formula	space group	case	measured	functional	remark	result
CuPO3	P42/mnm	-	-	SCAN0	-	computed lowest direct bandgap 3.280 eV
Si5Ge3Sn2	Cm	-1.5% uniaxial strain along [001]	-	SevenNet-0 (machine-learned potential)	-	energy relative to the unstrained structure 1.082 meV/atom; σ (uniaxial, tension positive) -0.960 GPa
stannite Cu2ZnGeSe4	I-42m	at 1 GPa	Cu2ZnGeSe4 (I-42m) at ambient pressure: volume 21.73 Å³/atom (diffraction)	DFT-r2SCAN	-	V/N 21.5 A^3/atom
SrCaNI	P63mc	-	-	DFT-PBEsol	-	vt (polycrystal) 2.583 km/s; Debye temperature derived from elastic moduli 295.7 K
CaY2Au2AgIn3	Cm	-	-	PET-MAD-S 1.6 (machine-learned potential)	-	B0 68 GPa
Pd8AuGe2	C2/m	-3% (001) biaxial strain	-	DFT-r2SCAN	-	cell length a 13.74 Å; lattice parameter b 3.879 Å; c 6.654 Å; ρ 11.97 g/cm³; average nearest-neighbor distance ⟨dNN⟩ 2.511 Å; minimum distance from Ge to its nearest neighbors 2.483 Å
ScPd2Cd	Fm-3m	-	-	DFT-PBEsol	-	V/N 16.9 A^3/atom
ordered Si0.5Ge0.5	P-6m2	-	-	DFT-r2SCAN	-	harmonic mean of the directional hole effective masses 0.192 m₀
CaK2Se2	P-3m1	(10-10) plane strained biaxially by +1.6%, remaining dimensions unchanged	-	DFT-HSE06	-	computed lowest direct bandgap 2.912 eV; energy relative to the unstrained structure 2.375 meV/atom; average in-plane stress (tensile positive) 0.711 GPa
Ca2RuIrO6	C2/m	-	-	DFT-PBEsol	doubtful	E_form -1.84 eV atom⁻¹
MnGeBr4	C2/m	keeping the MnGeCl4 lattice	-	PBEsol+DMFT	-	largest long-lived d-shell local moment in the paramagnetic state 4.842 μ_B; largest equal-time local magnetic moment of any d shell 4.857 μ_B
BaMgCdGa2	F222	-	-	DFT-r2SCAN	-	V/N 25.3 A^3/atom
Ga6As3P2Sb	Cm	+3% uniaxial strain along [001]	-	DFT-PBEsol	-	V/N 23.2 A^3/atom
Hf6TiMnPd4	I4mm	+4.5% shear strain between [110] and [001]	-	DFT-PBEsol	not the ground state	average nearest-neighbor distance ⟨dNN⟩ 2.721 Å; minimum distance from Ti to its nearest neighbors 2.614 Å; longest Ti bond length in the first coordination shell 3.385 Å
MgV2O4	I41/amd	pressurized to 10 GPa	MgV2O4 (I41/amd) at ambient pressure: ordered moment 0.7 μB (for V, neutron diffraction)	BLYP	-	max. atomic spin moment ms 1.510 μ_B
Mg7CuO8	R-3m	-	-	DFT-PBEsol	-	N(E) within ~0.4 eV of EF 0.167 states/eV per atom; spin polarization P close to the Fermi level -92.89 %; max. atomic spin moment ms 0.609 μ_B
Cs3Cl2Br	P-6m2	uniaxially strained by +0.8% along [0001]	-	DFT-PBEsol	-	mean strain normal to the load axis -0.270 %
MnFeCoNi	Pmmm	-	-	MS2	-	N(E) within ~0.4 eV of EF 0.807 states/eV per atom; spin polarization P close to the Fermi level -4.95 %; max. atomic spin moment ms 3.030 μ_B
stibnite Sb2S3	Pnma	strained +1.5% in shear between [001] and [010]	-	rev-vdW-DF2	-	electron band mass 0.44 m₀
AgAlSiTe4	I-4	uniaxially strained by +1.6% along [001]	-	DFT-PBEsol	-	harmonic mean of the directional hole effective masses 0.245 m₀; energy relative to the unstrained structure 0.734 meV/atom; σ (uniaxial, tension positive) 0.514 GPa
Ni2InSn2	P3m1	-	-	WC	-	N(E) within ~0.2 eV of EF 0.528 states/eV per atom
Ag2CdBr2I2	P1	-	-	DFT (LDA)	-	E_form -0.66 eV atom⁻¹
Sc5Pt4Sn	P4/mmm	+2.4% uniaxial strain along [100]	-	DFT-PBEsol	-	N(E) within ~0.2 eV of EF 0.658 states/eV per atom
cubic Laves phase YCo2	Fd-3m	+1.6% (111) biaxial strain	unstrained YCo2 (Fd-3m): a = 7.215 Å (diffraction)	DFT-PBEsol	-	cell length a 7.078 Å; ρ 7.752 g/cm³; average nearest-neighbor distance ⟨dNN⟩ 2.610 Å; minimum distance from Co to its nearest neighbors 2.475 Å; longest Co bond length in the first coordination shell 2.530 Å; εzz (z normal to the (111) plane) -1.720 %
Cr3Hf2Ta3C8	P2/m	-	-	PBEsol+DMFT	-	largest long-lived d-shell local moment in the paramagnetic state 1.354 μ_B; largest equal-time local magnetic moment of any d shell 2.255 μ_B
Cu7Cd	Fm-3m	pressurized to 10 GPa	-	DFT-r2SCAN	-	computed electronic band gap 0.00 eV
HfCo2NiSi5	P3m1	-0.8% uniaxial strain along [0001]	-	MACE-MPA-0 (machine-learned potential)	-	V/N 14.2 A^3/atom
CaBi2O6	P-31m	-0.5% biaxial strain in the (10-10) plane	-	DFT-PBEsol	-	energy relative to the unstrained structure 0.420 meV/atom; average in-plane stress (tensile positive) -0.653 GPa
Pt2Ni3Sn4	P3m1	-	-	DFT-PBEsol	-	N(E) within ~0.2 eV of EF 0.456 states/eV per atom; G_Hill 56.62 GPa; VRH Young's modulus 150.1 GPa; stiffness matrix element C11 212.6 GPa; stiffness matrix element C12 125.1 GPa; stiffness matrix element C13 87.30 GPa
Fe2Pd5	C2/c	-	-	EAM (force field)	-	lowest zone-center optical phonon frequency (negative if imaginary) 80.36 cm-1
K2Cd	P6/mmm	keeping the K2Ag lattice	-	BLYP	doubtful	N(E) within ~0.2 eV of EF 0.739 states/eV per atom; average band velocity magnitude at EF 4.855 10⁵ m/s
Ca2LaYAl4Si4	C2/m	-	-	r2SCAN+SOC	-	N(E) within ~0.4 eV of EF 0.382 states/eV per atom